Benchmark for γ2-CoZn13

Volume: calculated: SevenNet-l3i5 (machine-learned potential) 14.6 Å³/atom; MACE-MPA-0 (machine-learned potential) 14.45 Å³/atom; r2SCAN 13.81 Å³/atom; LDA 12.72 Å³/atom; HSEsol 13.78 Å³/atom; PBEsol 13.63 Å³/atom; HSE06 14.38 Å³/atom | measured: 14.32 Å³/atom (diffraction)